DFT results

Compound & Symmetry & System & observed & Method & Remark & Result \\
\hline
Li$_3$AgBr$_3$I & Cm, #8 & - & - & PET-OMat-S (machine-learned potential) & - & bulk modulus 19 GPa \\
ordered AlP$_{0.25}$As$_{0.75}$ & R3m, #160 & ε$_{biax}$ = +2% in the (0001) plane & - & PBEsol & - & lowest optical phonon at the zone centre (negative if imaginary) 59.90 cm⁻¹; mean lattice thermal conductivity at 300 K 43.15 W/(m K); lattice thermal conductivity across the c axis at 300 K 48.55 W/(m K); mean lattice thermal conductivity at 300 K with a single isotope of each element 43.15 W/(m K) \\
BiMoN3 & Pmc21 & - & - & r²SCAN+SOC & - & volume 14.3 Å³ per atom \\
β-platinum(IV) oxide & Pnnm, #58 & - & PtO2 (P-3m1): band gap = 1.3 eV (film, optical) & HSE06 & - & calculated band gap 2.00 eV \\
Ca$_6$AgAuSn$_4$ & I4/mmm, #139 & - & - & PBEsol & - & bulk modulus 45 GPa \\
ZnAlSbTe & R3m, #160 & - & - & PBEsol & - & hole mass (harmonic mean over directions) 0.185 m_e; shear modulus (Hill average) 26.44 GPa; Young's modulus (Hill average) 67.68 GPa; elastic constant C11 91.18 GPa; elastic constant C12 33.68 GPa \\
Cs$_2$NaAuO & P4/mmm, #123 & - & - & SevenNet-l3i5+D3(BJ) (machine-learned potential) & - & formation energy -0.73 eV per atom \\
Zr2VB4 & Immm & - & - & PET-OMAD-S (machine-learned potential) & - & lowest optical phonon at the zone centre (negative if imaginary) 180.4 cm⁻¹ \\
ordered Mg$_{0.25}$Cd$_{0.75}$O & Cmmm, #65 & - & - & LDA & doubtful: it includes the strain energy of another functional's geometry & formation energy -1.68 eV per atom \\
Cu$_3$SbS$_4$ & P-43m, #215 & +1.2% [111] uniaxial strain & unstrained Cu3SbS4 (I-42m): volume = 19.49 Å³/atom (diffraction) & PBEsol & - & volume 19.0 Å³ per atom \\
Ti4AgAl3 & I4/mmm & - & - & HISS & - & calculated band gap 0.00 eV \\
TiIrCoAl & F-43m, #216 & pressurized to 4 GPa & - & r2SCAN & - & net magnetic moment 0.25 μB per atom \\
R-phase BFO & - & ε$_{biax}$ = -3% in the (0001) plane & unstrained BiFeO3 (R3c): ordered moment = 3.75 μB (for Fe) & SCAN+rVV10 & - & largest spin moment on one atom 3.939 μB; energy relative to the unstrained cell 24.74 meV/atom; mean in-plane stress, positive in tension -10.71 GPa \\
Zr$_2$HfNbSe$_8$ & C2/m, #12 & +2% (100) biaxial strain, out-of-plane dimension fixed & - & optPBE-vdW & - & density of states within about 0.4 eV of the Fermi level 0.388 states/eV per atom; energy relative to the unstrained cell 5.394 meV/atom; mean in-plane stress, positive in tension 1.688 GPa \\
Cs$_2$Ag$_2$Si$_3$C & Pmm2, #25 & - & - & PBEsol & - & formation energy 0.68 eV per atom \\
silicon (Si) & Ia-3, #206 & ε$_{biax}$ = -0.8% in the (001) plane & unstrained Si (Ia-3): volume = 18.26 Å³/atom (diffraction) & vdW-DF2 & - & volume 19.6 Å³ per atom \\
Na$_2$PbHgCl$_6$ & R3, #146 & +1.5% strain along [1-100], no Poisson relaxation & - & HSEsol+SOC & - & calculated smallest direct gap 3.520 eV \\
Lu$_3$RhNi$_2$ & P4/mmm, #123 & - & - & PBEsol+DMFT & - & largest lasting moment of a d shell in the paramagnet 0.082 μB; largest instantaneous moment of a d shell 1.196 μB; mass enhancement of the quasiparticles 1.151 \\
In$_3$As$_2$ & R-3m, #166 & - & - & HSE06 & - & lowest optical phonon at the zone centre (negative if imaginary) 53.17 cm⁻¹ \\
ordered Sn$_{0.5}$Si$_{0.5}$O$_2$ & I-4, #82 & ε$_{biax}$ = +1.5% in the (001) plane & - & MACE-MPA-0 (machine-learned potential) & - & energy relative to the unstrained cell 0.843 meV/atom; mean in-plane stress, positive in tension 0.481 GPa \\
AgCuAl$_6$ & Cmmm, #65 & - & - & r2SCAN & - & electron-phonon coupling constant λ 0.358; electrons' mean free path at 300 K 17.99 nm \\
YAg3Ge & P4mm & - & - & PBEsol & - & density of states within about 0.2 eV of the Fermi level 0.537 states/eV per atom; shear modulus (Hill average) 23.39 GPa; Young's modulus (Hill average) 64.57 GPa; elastic constant C11 101.9 GPa; elastic constant C12 87.46 GPa; elastic constant C13 76.61 GPa \\
Ag2CuPS4 & I-4 & - & - & TASK & - & mean electron effective mass 0.30 electron masses \\
GaAlS2Se & Cm & - & - & r2SCAN & - & shortest distance from S to its first shell of neighbours 2.180 Å; longest distance from S to its first shell of neighbours 2.329 Å \\